r2SCAN meta-GGA predicts that Pa in Pm-3n has a theoretical Eg of 0.00 eV. Measurements on Pa (phase not stated) find a band gap of 0 eV (metallic, no gap).

r2SCAN meta-GGA gives Ba2HfOS3 in Pnma, no. 62 a theoretical Eg of 3.18 eV.

HSE06 hybrid DFT gives ZnS2 in P63/mmc, no. 194 a theoretical Eg of 1.05 eV. Experimentally, ZnS2 (Pa-3) has a band gap of 2.7 eV.

r²SCAN+rVV10 gives Au2SbO3 in Pnn2, no. 34 a theoretical Eg of 0.80 eV.

HSE06 hybrid DFT predicts that Bi4IrO9 in R-3c has a theoretical Eg of 1.30 eV.

r2SCAN meta-GGA gives TiTa2AgZnSn2Ge in P4 a theoretical Eg of 0.00 eV.

r2SCAN meta-GGA predicts that Ag2AlSn3Ge3 in P-3m1, no. 164 has a theoretical Eg of 0.00 eV.

HSE06 hybrid DFT predicts that Hf2NbO6 in P21/c, no. 14 has a theoretical Eg of 1.32 eV.

HSE06 hybrid DFT gives TlCa3N3 in P4/mmm, no. 123 a theoretical Eg of 0.00 eV.

r2SCAN meta-GGA gives SrCr3Ga5 in Pnma a theoretical Eg of 0.00 eV.

r2SCAN meta-GGA gives Co2Ni3In in P4mm, no. 99 a theoretical Eg of 0.00 eV.

HSE06 hybrid DFT predicts that Cs3Au3Bi2 in R-3m, no. 166 has a theoretical Eg of 1.63 eV.

r²SCAN+rVV10 gives Pr2Cd3Sb4 in P-3m1, no. 164 (remark: 4f levels left out) a theoretical Eg of 0.00 eV.

r2SCAN meta-GGA predicts that Y2Zn2TaN5 in Pm, no. 6 has a theoretical Eg of 1.11 eV.

HSE06 hybrid DFT gives B2S2O9 in C2, no. 5 a theoretical Eg of 9.10 eV.

HSE06 hybrid DFT predicts that CsBeVS3 in Cmcm, no. 63 has a theoretical Eg of 2.07 eV.

HSE06 hybrid DFT gives LiBe4P3 in Cm a theoretical Eg of 1.30 eV.

r²SCAN+rVV10 predicts that LaTiVO6 in P-1, no. 2 has a theoretical Eg of 3.01 eV.

HSE06 hybrid DFT gives Mo5S12 in P622, no. 177 a theoretical Eg of 0.92 eV.

an optimally tuned hybrid with spin-orbit coupling gives BaB5O7N in P21, no. 4 a theoretical Eg of 10.01 eV.

HSE06 hybrid DFT gives CaSc2O4 in Cmcm, no. 63 a theoretical Eg of 4.49 eV.

r²SCAN+rVV10 gives Hg2ZnO3 in P21, no. 4 a theoretical Eg of 1.05 eV.

HSE06 hybrid DFT gives Cu2BeO3 in I-4m2 a theoretical Eg of 2.81 eV.

DD-r²SCANH with spin-orbit coupling predicts that Bi2O3 in C2/c, no. 15 has a theoretical Eg of 2.45 eV. Experimentally, Bi2O3 (phase not stated) has a band gap of 2.8 eV (300 K, direct).

r2SCAN meta-GGA predicts that Co2Pd3 in P4132, no. 213 has a theoretical Eg of 0.00 eV.

HSE06 hybrid DFT predicts that Ni2V2O7 in C2/c, no. 15 has a theoretical Eg of 3.83 eV.

r²SCAN+rVV10 gives SrVO3F in Pnma a theoretical Eg of 3.16 eV.

r²SCAN+rVV10 predicts that Ni2ZnAs2 in Pnnm, no. 58 has a theoretical Eg of 0.00 eV.

r²SCANh predicts that Cr2V2O2(BO4)(PO4) in C2, no. 5 has a theoretical Eg of 2.39 eV.

r²SCAN+U predicts that CoSc2ZrO6 in Ibca, no. 73 has a theoretical Eg of 3.31 eV.

r2SCAN meta-GGA predicts that CoSnSi2 in P21/m has a theoretical Eg of 0.00 eV.

r²SCAN+U predicts that monoclinic Y2O3 in C2/m (no spin) has a theoretical Eg of 4.59 eV. Measurements on Y2O3 (bixbyite, Ia-3) find a band gap of 5.5 eV.